Computed values

cubic Hg3BeS4 (No. 215) was studied in TASK, where its calculated minimum direct band gap equals 1.635 eV.

trigonal Tl3ClBr2 (No. 164) was studied in HSE06, where its calculated minimum direct band gap equals 3.066 eV, its Hill shear modulus equals 6.58 GPa, its VRH-averaged elastic modulus E equals 17.50 GPa, its C11 equals 25.52 GPa, its C12 equals 11.34 GPa and its C13 equals 14.54 GPa.

Within HSE06+D3, rhombohedral C6H12N3OP (No. 160) (at 8 GPa) is found to have a calculated minimum direct band gap of 5.644 eV and a hole effective mass (harmonic mean over directions) of 1.780 m_0.

Sr4ZnCdSi4O2S12 (P-4) (+1% uniaxial strain along [100]) was studied in PBEsol, where its calculated minimum direct band gap equals 3.281 eV.

Within HLE17, orthorhombic CO2 (carbon dioxide) (No. 60) (at 1 GPa) is found to have a calculated minimum direct band gap of 8.323 eV.

Within AM05, tetragonal Cd3BeS4 (No. 121) is found to have a calculated minimum direct band gap of 1.597 eV.

tetragonal Sr2PbO4 (strontium orthoplumbate) (No. 139) (lattice parameters set to Sr2SnO4 values) was studied in BEEF-vdW, where its calculated minimum direct band gap equals 1.933 eV. In the lab, unstrained Sr2PbO4 (orthorhombic Pbam) shows a band gap of 1.75 eV (powder, 300 K, UV-Vis diffuse reflectance).

hexagonal BaGe3O4 (No. 190) (biaxially strained by +0.8% in the (10-10) plane) was studied in evGW@r2SCAN, where its calculated minimum direct band gap equals 3.774 eV.

Within r2SCAN, monoclinic Pb2S3 (No. 14) (at 0.5 GPa) (remark: doubtful: the gap is so narrow that the bands may be crossed or inverted) is found to have a calculated minimum direct band gap of 0.282 eV.

Within B3PW91, Ga3AlN3P (R3m) (-1% biaxial strain in the (0001) plane) is found to have a calculated minimum direct band gap of 1.272 eV.

Bi2Si3O9 (P63/m) (at 6 GPa) was studied in HSE06, where its calculated minimum direct band gap equals 4.959 eV.

Within rev-vdW-DF2, Mg2Al2Se5 (P-3m1) (+4.5% shear strain between [1-100] and [0001]) is found to have a calculated minimum direct band gap of 1.122 eV.

C14H10 (P21) (at 3 GPa) was studied in rVV10 (remark: doubtful: the cell isn't fully relaxed), where its calculated minimum direct band gap equals 2.464 eV.

Within LDA, rhombohedral Ba3V2O8 (barium orthovanadate) (No. 166) (-0.5% strain applied along the [1-100] axis) is found to have a calculated minimum direct band gap of 3.828 eV. Measurements on unstrained Ba3V2O8 (R-3m) find a band gap of 3.8 eV (powder, diffuse reflectance).

Within PBE0, trigonal Al2YScO6 (No. 164) is found to have a calculated minimum direct band gap of 6.732 eV.

Within r2SCANh, monoclinic AuSb3O6 (No. 10) (at 15 GPa) is found to have a calculated minimum direct band gap of 1.572 eV.